[CHGNet 0.3.0 (machine-learned potential)] RuTiO4 in Cmmm: volume = 11.0 Å³ per atom
[PBE+D3(BJ)] Sn3S4Se2 in Cm: volume = 23.6 Å³ per atom
[PET-OMAD-S (machine-learned potential)] CdMgZn2Te4 in Pm: volume = 30.8 Å³ per atom
[PET-OMat-S (machine-learned potential)] CsSnI3 in Pnma: volume = 47.3 Å³ per atom [expt.: volume 43.59 Å³/atom (300 K, diffraction)]
[DFT-PBEsol] ZrMoP2 in Imm2: volume = 16.0 Å³ per atom
[DFT-PBEsol] Rb2OsBr6 in Fm-3m: volume = 30.6 Å³ per atom
[DFT-PBEsol] SrZrO3 in Imma: volume = 13.7 Å³ per atom [expt.: SrZrO3 (Pnma): volume 13.79 Å³/atom (diffraction)]
[DFT-PBE] K2ZnS2O6 in R-3m: volume = 14.5 Å³ per atom
[DFT-PBEsol] LuRu3B2 in P6/mmm: volume = 12.7 Å³ per atom [expt.: volume 12.88 Å³/atom (diffraction)]
[DFT-PBEsol] LaSi2TaO8 in I-4m2: volume = 11.8 Å³ per atom
[SevenNet-0 (machine-learned potential)] Al2InGaP3As in Cm: volume = 22.8 Å³ per atom
[DFT-PBE] Mg2AsI in R3m: volume = 33.1 Å³ per atom
[PET-MAD-S 1.6 (machine-learned potential)] In4AlN2Sb3 in R3m: volume = 25.2 Å³ per atom
[DFT-r2SCAN] AlWMo in I4mm: volume = 15.5 Å³ per atom
[DFT (LDA)] GaB3N3As in Cm: volume = 11.7 Å³ per atom
[rev-vdW-DF2] Al3InSb3N in R3m: volume = 25.3 Å³ per atom
[PBE+D3(BJ)] SnPb3I8 in P-3m1: volume = 41.4 Å³ per atom
[AM05] Rb2N2O3Se2S in Pm: volume = 25.2 Å³ per atom
[PET-OMAD-S (machine-learned potential)] InGaPAs in Pm: volume = 24.0 Å³ per atom
[DFT-PBEsol] Ti2GaAl in Pmmm: volume = 15.4 Å³ per atom
[r²SCAN+D3(BJ)] BiSbTe3 in R3m: volume = 33.8 Å³ per atom
[MACE-MPA-0 (machine-learned potential)] layered hexagonal AlN in P6_3/mmc: volume = 9.9 Å³ per atom [expt.: AlN (P63mc): volume 10.43 Å³/atom (diffraction)]
[MACE-MPA-0 (machine-learned potential)] MnSb in P6_3/mmc: volume = 20.2 Å³ per atom [expt.: volume 21.42 Å³/atom (diffraction)]
[MACE-MPA-0 (machine-learned potential)] CoCuAl in F-43m: volume = 14.2 Å³ per atom